| Formula | Symmetry | Case | Functional | Remark | Result | experimental value |
|---|---|---|---|---|---|---|
| InGa2As2Bi | P3m1 | on the lattice of InGa2Sb2Bi | LAK | - | density of electronic states g(E) within roughly 0.2 eV on either side of the Fermi level 0.066 states/eV per atom | - |
| 6H-SiC | P63mc | started as P63mc (form 2) | Tersoff (force field) | - | ΔE relative to P3m1 0.00 meV per atom | - |
| Ta₂TiC₃ | P3̄m1 | +3% uniaxial strain along [0001] | PBE | - | density of electronic states g(E) within roughly 0.2 eV on either side of the Fermi level 0.317 states/eV per atom | - |
| ordered HgS₀.₅Se₀.₅ | P4̄m2 | - | Stillinger-Weber (force field) | - | elastic tensor component C44 25.78 GPa; Poisson's ratio from the Hill-averaged bulk and shear moduli 0.340; longitudinal acoustic velocity (polycrystalline average) 3.311 km s⁻¹; polycrystalline transverse sound velocity 1.631 km s⁻¹; Debye temperature (elastic) 182.6 K | - |
| In₂Ga₃AuAs₆ | P3m1 | - | PET-OMAD-S (machine-learned potential) | - | formation energy from the elements -0.14 eV per atom | - |
| Ge₂SbGaS₅ | P3m1 | - | LDA | without LO-TO splitting | highest phonon wavenumber at q = 0 (without LO–TO splitting) 308 cm-1 | - |
| β-Mg₃As₂ | P3̄m1 | - | PBE | - | compression modulus 49 GPa | - |
| KBaI₂Br | P4/mmm | - | AM05 | - | elastic tensor component C33 38.66 GPa; elastic tensor component C44 1.28 GPa; Poisson's ratio from the Hill-averaged bulk and shear moduli 0.346 | - |
| RhCo₄Ni | Cm | - | PET-OMat-S (machine-learned potential) | - | compression modulus 160 GPa | - |
| LaRu₃Pb₂ | P6/mmm | at 1.5 GPa | vdW-DF2 | - | density of electronic states g(E) within roughly 0.2 eV on either side of the Fermi level 1.120 states/eV per atom; electron spin polarization in an energy window around E_F -6.33 %; highest spin magnetic moment among all atomic sites 0.087 μB | - |
| ZrGeSiO6 | P2 | - | PBEsol | - | conduction-band effective mass 0.74 m_0 | - |
| ordered ZnS₀.₅Se₀.₅ | R3̄m | - | PBE | - | volumetric mass density 5.584 g cm⁻³; mean nearest-neighbour (NN) spacing 2.599 angstrom; cell parameter a 3.695 angstrom; c-axis lattice parameter 18.25 angstrom; average Zn-site bond length (6 nearest neighbors) 2.620 angstrom | - |
| Ir₂AgCuAl₁₂ | P3m1 | at 10 GPa | vdW-DF-C09 | - | density of electronic states g(E) within roughly 0.4 eV on either side of the Fermi level 0.338 states/eV per atom | - |
| Ba2InSbO6 | P4/mmm | - | PET-MAD-S 1.6 (machine-learned potential) | without LO-TO splitting | highest phonon wavenumber at q = 0 (without LO–TO splitting) 704 cm-1 | - |
| ordered ZnSn₀.₅Ge₀.₅N₂ | Pc | - | PBE | - | smallest first-neighbour distance of germanium 1.884 angstrom; d_max from Ge to its first coordination shell 1.896 angstrom | - |
| SrSnO₃ | Imma | -1.5% biaxial strain in the (001) plane | PET-OMat-S (machine-learned potential) | - | atomic volume 13.5 Å³ per atom | unstrained SrSnO3 (Pnma): volume = 13.13 Å³/atom (diffraction) |
| NbRu₂Al | P4/mmm | - | PBE | - | theoretical band gap 0.00 eV | - |
| Na₅LiS₆ | Amm2 | - | r2SCAN | without LO-TO splitting | highest phonon wavenumber at q = 0 (without LO–TO splitting) 473 cm-1 | - |
| Y2SiGeO7 | Cm | - | PBEsol | - | m_h* (harmonic average over directions) 2.853 m_0 | - |
| Ag₃Au₂InSn₂ | Pm | -2.4% uniaxial strain along [001] | PBEsol | - | theoretical band gap 0.00 eV | - |
| BaSr2Nb3O9 | P-3m1 | - | SevenNet-0 (machine-learned potential) | - | atomic volume 13.9 Å³ per atom | - |
| K₅NaSe₃ | P6̄2m | - | PBEsol | doubtful: it includes the strain energy of another functional's geometry | formation energy from the elements -0.91 eV per atom | - |
| SnGeSi2O8 | P3 | +0.8% biaxial strain in the (0001) plane | PBE | - | atomic volume 18.6 Å³ per atom | - |
| MoCoSi | F4̄3m | - | r2SCAN | - | magnetic moment 0.30 μ_B/atom | - |